At the HSE06 hybrid DFT level, the (11-20) surface of NbCu2 [P6/mmm] (6.4 Å film) shows a calculated E_g of 0.0 eV.
At the HSE06 hybrid DFT level, the Y3Cu4Si2 (001) surface [C2/m] (thickness t = 23.0 Å) (remark: doubtful: the cells may differ in a second way, such as a distortion that only some of them made, so their differences needn't come from the stated change) shows a density of states within about 0.2 eV of the Fermi energy of 0.351 states/eV per atom.
According to HSE06 hybrid DFT, Ba2Pt3AgSn4 [P-4m2] has a density of states within about 0.4 eV of the Fermi energy of 0.415 states/eV per atom.
According to HSE06 hybrid DFT, nitrogen-site phosphorus (P_N) (next to 6 Al) in YSc2Al3N6 [P-3m1] (1-in-24 replacement) (remark: doubtful: it includes the strain energy of another functional's geometry) has a substitution energy E_sub of 3.6 eV.
At the MS0 level, a neutral In vacancy in Zr5In3 [P63/mcm] (32-atom cell, In-rich) (remark: doubtful: it includes the strain energy of another functional's geometry) shows a formation enthalpy of 3.0 eV.
At the r2SCAN+SOC level, the (11-20) surface of CaCuSb [P63/mmc] (8.8 Å film) shows a calculated E_g of 1.0 eV.
At the r2SCAN meta-GGA level, indium-site cadmium (Cd_In) in Mg8Ag2In [Imm2] (1-in-4 replacement) shows a density of states within about 0.4 eV of the Fermi energy of 0.295 states/eV per atom.
According to HSE06 hybrid DFT, the (001) surface of AuCuSeS3 [P21/m] (15.3 Å film) has an E_vac − E_CBM of 4.3 eV.
At the HSE06 hybrid DFT level, NaHCN2 [Pbcm] shows an a of 3.542 Å, a unit-cell parameter b of 10.38 Å and a lattice parameter c of 6.544 Å. As measured, it has a = 3.531, b = 10.358, c = 6.486 Å (diffraction, on the paper's own axes).
According to DFT-LDA, gallium-site indium (In_Ga) in YRhGa [Pnma] (1-in-8 replacement) (remark: doubtful: it includes the strain energy of another functional's geometry) has a substitution energy E_sub of 0.5 eV.
According to DFT (PBEsol), carbon-site nitrogen (N_C) (site 2 of 2) in TiMoC [R3m] (1-in-8 replacement) has a substitution energy E_sub of -1.4 eV.
At the DFT (PBEsol) level, CoNiCu2 [R3m] (remark: without LO-TO splitting) shows a highest optical phonon frequency at Γ of 294 cm-1.